Simulation summary

| Formula | Symmetry | System | Functional | Enthalpy of formation [eV/atom] | experiment |
|---|---|---|---|---|---|
| body-centered cubic Rb | - | - | r2SCAN | 0.00 | - |
| Li5CrBr8 | Cmmm | - | r2SCAN | -1.55 | - |
| CeIrGe | Pnma | - | r2SCAN | -0.90 | - |
| TlPrTe₂ | R-3m | - | r2SCAN | -1.28 | - |
| Rb3NaSn | R-3m | - | r2SCAN | -0.07 | - |
| Cu2MnO4 | Cmmm | - | r2SCAN | -1.20 | - |
| La₂AlO₃N | Cmcm | - | r2SCAN | -3.04 | - |
| YPoCl | Cmcm | - | r²SCAN+rVV10 | -1.91 | - |
| CeCoGa | P-62m | - | PBE | -0.49 | - |
| Co₂TaSn | I4/mmm | - | PBE | -0.13 | - |
| LiNbSe₂ | P31m | - | r²SCAN+rVV10 | -1.20 | - |
| La₃MnSb₅ | P6₃/mcm | - | r²SCAN+rVV10 | -1.04 | - |
| LiYCo2 | Pmma | - | r2SCAN | -0.02 | - |
| Rb₂Co₄O₇ | C2 | - | r²SCAN+U | -1.27 | - |
| Ba₂MgCd₃Bi₄ | P4/nmm | - | r²SCAN+rVV10 | -0.59 | - |
| BaCo₂O₃(CO₃) | P-3 | - | r²SCAN+U | -1.80 | - |
| Lu4Ta2O11 | C2 | - | PBE | -3.25 | - |
| Th2Pt2In | P4/mbm | - | r2SCAN | -1.20 | - |
| K₂CdZnP₂ | Ibam | - | r²SCAN+rVV10 | -0.50 | - |
| UCo | Pmma | - | r2SCAN | -0.08 | - |
| Cs₂CoO₃ | Cmcm | - | r²SCAN+rVV10 | -1.50 | - |
| RbMnZrF₆ | F-43m | - | r²SCAN+U | -3.27 | - |
| AgHgSbSe₃ | Cmc2₁ | - | r²SCAN+rVV10 | -0.17 | - |
| Sr2VMoO6 | Fmm2 | - | r²SCAN+U | -2.79 | - |
| In₂TiBr₆ | Fm-3m | - | r²SCAN+rVV10 | -1.09 | - |
| ZnBeS₂ | P3m1 | - | vdW-DF3-opt2 | -0.96 | - |
| NHCl4 | P21/m | - | r²SCAN+D4 | 0.02 | - |
| ordered HfI₀.₅Cl₂.₅ | Amm2 | - | r2SCAN | -1.81 | - |
| beta-Mo₂N | - | - | PBE | -0.27 | formation enthalpy = -81.89 kJ/mol (powder, 298 K, combustion calorimetry) |
| BaAl₂S₄ | I-4 | - | HSE06 | -1.61 | - |
| Sr2FeHfO6 | R-3 | - | r²SCAN+U | -2.94 | - |
| Ba(IO₃)₂ | C2/c | NM calculation | PBE | -1.05 | Ba(IO3)2 (C2/c): formation enthalpy = -997.5 kJ/mol (298 K) |